Computed values

We ran mBEEF on RbBi2NbSe6 (#12) (remark: doubtful: it includes the strain energy of another functional's geometry) and found that its E_f is -0.53 eV atom⁻¹.

We ran DFT (PBEsol) on PbTa5C3Ge3 (P3m1) and found that its DOS within ~0.4 eV of E_F is 0.581 states/eV per atom.

When FePd2Ni (#10) is calculated with vdW-DF-C09, the total magnetic moment per atom is 1.08 μB per atom.

When Sr2Nb2O7 (Cmc21) (-3% biaxial strain in the (001) plane) is calculated with r2SCAN meta-GGA, the volume is 13.5 Å^3/atom. As measured, unstrained Sr2Nb2O7 (Cmc21) has a volume of 13.58 Å³/atom (diffraction).

When LiSc2OsO6 (#14) (+1.5% biaxial strain parallel to (001), zero out-of-plane strain) is calculated with HSE06 hybrid DFT, the largest atomic spin magnetic moment is 2.215 μ_B.

When cubic potassium tantalate ((110) in-plane biaxial strain of +1%) is calculated with DFT (PBEsol), the volume is 12.9 Å^3/atom. In experiments on unstrained KTaO3 (Pm-3m), the volume is 12.69 Å³/atom (298 K, diffraction).

When 1T-niobium diselenide ([11-20] axis strained uniaxially by +2.4%) is calculated with r2SCAN+rVV10, the DOS within ~0.2 eV of E_F is 0.626 states/eV per atom, the average Fermi velocity is 4.375 10⁵ m/s, the strain energy is 4.612 meV atom⁻¹ and the uniaxial stress (+ tensile, − compressive) is 2.802 GPa.

When GeSi3 (#115) is calculated with SCAN+rVV10, the E_f is 0.01 eV atom⁻¹.

We ran DFT (PBEsol) on ZrTiGe2O8 (I-4) (remark: doubtful) and found that its harmonic mean of the directional hole effective masses is 1.543 m_0.

When Fe2AlGe (#123) (P4/mmm-ordered, unlike-pair fraction 67%) is calculated with DFT (PBEsol), the DOS within ~0.4 eV of E_F is 0.904 states/eV per atom, the largest atomic spin magnetic moment is 0.013 μ_B and the spin polarization around the Fermi energy is -2.82 %.

We ran DFT (PBEsol) on TaMn4Mo5 (#123) and found that its DOS within ~0.2 eV of E_F is 1.217 states/eV per atom, its spin polarization around the Fermi energy is 41.09 %, its G_H is 64.28 GPa, its polycrystalline Young's modulus (Hill) is 176.6 GPa, its elastic stiffness constant C11 is 291.6 GPa and its elastic stiffness constant C12 is 210.1 GPa.

When ZrPdAl (#74) is calculated with DFT (PBEsol), the DOS within ~0.2 eV of E_F is 1.070 states/eV per atom.

When SrMn3O4 (#65) is calculated with r2SCAN-L, the DOS within ~0.2 eV of E_F is 0.297 states/eV per atom, the spin polarization around the Fermi energy is -43.67 % and the largest atomic spin magnetic moment is 3.884 μ_B.

We ran r2SCAN meta-GGA on Hf2Ni3CuAl2 (#156) (at p = 9 GPa) and found that its DOS within ~0.2 eV of E_F is 0.364 states/eV per atom.

We ran rev-vdW-DF2 on AsP3 (#160) ((0001) in-plane biaxial strain of -1.5%) (remark: doubtful: it relaxed to a cell whose proportions differ from the given one's by over 8%) and found that its DOS within ~0.2 eV of E_F is 0.202 states/eV per atom, its average Fermi velocity is 6.115 10⁵ m/s, its strain energy is 3.205 meV atom⁻¹ and its mean in-plane stress (negative in compression) is -1.250 GPa.

When Ir3RuCu2 (#99) is calculated with SevenNet-l3i5 (machine-learned potential), the E_f is 0.05 eV atom⁻¹.